Calculated properties

2H-TaS2 (P = 6 GPa) was studied in optB88-vdW (remark: without LO-TO splitting), where its highest Γ-point phonon frequency equals 421 cm⁻¹. Measurements on TaS2 (2H, P63/mmc) at ambient pressure find a highest zone-centre phonon of 400 cm⁻¹ (Raman spectroscopy).

ReMo3S8 (Pmm2) (+0.5% uniaxial deformation along [100]) was studied in optB88-vdW, where its density of states within about 0.4 eV of the Fermi energy equals 0.245 states/eV per atom.

ScInAlGaO6 (R3) (-1.5% biaxial strain in the (0001) plane) was studied in DFT (PBEsol), where its elastic strain energy equals 6.498 meV atom⁻¹.

Al3GaN4 (Pm) (-2% isotropic strain within the (010) plane) was studied in MACE-MPA-0+D3(BJ) (machine-learned potential), where its cell volume per atom equals 10.4 Å³/atom.

Within PET-OMat-S (machine-learned potential), TaNbN2 (Pmm2) (+1% biaxial strain in the (010) plane) is found to have an elastic strain energy of 5.205 meV atom⁻¹ and a direction-averaged in-plane stress σip (positive for tension) of 7.294 GPa.

WS2 (P6_3/mmc) (+3.6% isotropic strain within the (0001) plane) was studied in PBE+D3(BJ), where its theoretical direct gap Eg,dir equals 1.410 eV. In experiments on unstrained WS2 (P63/mmc), the smallest direct gap is 1.97 eV (spectroscopic ellipsometry).

Within PBE+D3(BJ), InBP2 (P-3m1) is found to have a volumetric mass density of 4.439 g/cc, a mean nearest-neighbor separation of 2.174 Å, an a-axis lattice constant of 3.212 Å, a lattice parameter c of 15.71 Å and a mean distance between the In site and its first-shell neighbors of 2.721 Å.

cubic SnCsI3 (Pm-3m) was studied in DFT (PBEsol), where its volumetric mass density equals 4.498 g/cc, its mean nearest-neighbor separation equals 3.334 Å, its a-axis lattice constant equals 6.157 Å and its ⟨dNN⟩ (Sn site, 6-fold coordination) equals 3.079 Å. When SnCsI3 (Pm-3m) is measured, a = 6.219 Å (α, cubic perovskite, high-temperature phase, stable above 426 K).

Within DFT (PBEsol), rocksalt CsF (+1% isotropic strain within the (001) plane) is found to have a theoretical direct gap Eg,dir of 5.593 eV.

Within PET-OMat-S (machine-learned potential), Bi2Pd2Ba (P4/mmm) (remark: without LO-TO splitting) is found to have a highest Γ-point phonon frequency of 153 cm⁻¹.

Within DFT (PBEsol), SnCdSTe (R3m) is found to have a density of states within about 0.2 eV of the Fermi energy of 0.134 states/eV per atom.

Within SCAN, Pt2TaS4Se2 (P-3m1) is found to have a density of states within about 0.2 eV of the Fermi energy of 0.297 states/eV per atom.

Ga3PAs2 (I-4m2) was studied in DFT-LDA, where its bulk modulus B0 equals 80 GPa.

Within DFT (PBE), AlGaIn2O6 (R3) (+2.4% uniaxial deformation along [1-100]) is found to have an elastic strain energy of 4.280 meV atom⁻¹ and a uniaxial stress (tension positive) of 5.268 GPa.

B2NP (P-6m2) was studied in r2SCAN+rVV10, where its cell volume per atom equals 13.2 Å³/atom.

BaMnPBi (I4/mmm) was studied in DFT (PBE) (remark: without LO-TO splitting), where its highest Γ-point phonon frequency equals 246 cm⁻¹.

Within HSE06@PBE, InHF2 (P4/mmm) (biaxially strained by +3% in the (001) plane, cell otherwise fixed) is found to have a theoretical direct gap Eg,dir of 3.397 eV.

In2Sc2YN5 (Imm2) (biaxially strained by +2% in the (001) plane, cell otherwise fixed) was studied in MACE-MPA-0 (machine-learned potential), where its elastic strain energy equals 13.31 meV atom⁻¹ and its direction-averaged in-plane stress σip (positive for tension) equals 7.901 GPa.

Ge2Sc2Te5 (P-3m1) (14% unlike-species pairs, P-3m1 ordering) was studied in optB88-vdW (remark: doubtful: it includes the strain energy of another functional's geometry), where its configurational energy relative to the ordered P-3m1 structure containing 29% unlike pairs equals -12.16 meV atom⁻¹.

rhombohedral double perovskite TaBiBa2O6 (+1.6% isotropic strain within the (10-10) plane) was studied in DFT (PBEsol) (remark: doubtful: the cells may differ in a second way, such as a distortion that only some of them made, so their differences needn't come from the stated change), where its volumetric mass density equals 7.984 g/cc, its mean nearest-neighbor separation equals 2.176 Å and its out-of-plane strain normal to (10-10) equals -2.229 %.

Within DFT (PBE), Sn2SSe (P4/mmm) is found to have a cell volume per atom of 26.4 Å³/atom.

TiScLa2O6 (P4/mmm) (P = 1.5 GPa) was studied in DFT (PBE), where its dilatation ΔV/V equals -0.886 %.

TiO2 (P4_2/nmc) was studied in vdW-DF-cx, where its lowest optical phonon frequency at Γ (imaginary shown as negative) equals -103.2 cm⁻¹.

C40 VSi2 (P6_422) (-4.5% isotropic strain within the (10-10) plane) was studied in DFT-LDA, where its density of states within about 0.2 eV of the Fermi energy equals 0.503 states/eV per atom, its elastic strain energy equals 86.04 meV atom⁻¹ and its direction-averaged in-plane stress σip (positive for tension) equals -27.05 GPa.

Within DFT (PBEsol), Al8AsP3Sb4 (R3m) (P = 3 GPa) is found to have a dilatation ΔV/V of -4.171 %.

Within optB88-vdW, ReSnTe4 (P-6m2) is found to have a cell volume per atom of 30.4 Å³/atom.

SnMgSeTe (R3m) was studied in PET-OMat-S (machine-learned potential), where its Voigt–Reuss–Hill shear modulus equals 20.04 GPa, its Young's modulus E in the Hill approximation equals 51.54 GPa, its elastic constant C11 equals 70.02 GPa, its elastic constant C12 equals 30.59 GPa, its elastic constant C13 equals 24.60 GPa and its elastic constant C33 equals 62.75 GPa.

Within DFT (PBEsol), Ga5AlN6 (R3) is found to have a cell volume per atom of 11.2 Å³/atom.

Si3CO8 (C2) (+1.5% biaxial strain in the (001) plane, other dimensions held) was studied in DFT (PBEsol), where its mean nearest-neighbor separation equals 1.522 Å, its minimum first-shell coordination distance d_min of O equals 1.385 Å and its longest O–X distance (X = first-shell neighbor) equals 1.621 Å.

Within DFT (PBEsol), NbRuBa2O6 (P4/mmm) (+3% isotropic strain within the (110) plane) is found to have an out-of-plane strain normal to (110) of -2.080 %.

Within BLYP, an isolated sheet of VCl3 (under an in-plane biaxial strain of -1.2%) is found to have a density of states within about 0.2 eV of the Fermi energy of 0.885 states/eV per atom, an electron spin polarization in an energy window around EF of 100 %, a largest local magnetic moment (spin contribution) of 2.045 Bohr magnetons, an elastic strain energy of 2.041 meV atom⁻¹ and an average in-plane stress (tensile positive) of -0.464 N/m.

Within rSCAN, MgCu4Sn (F-43m) is found to have a theoretical E_gap of 0.00 eV.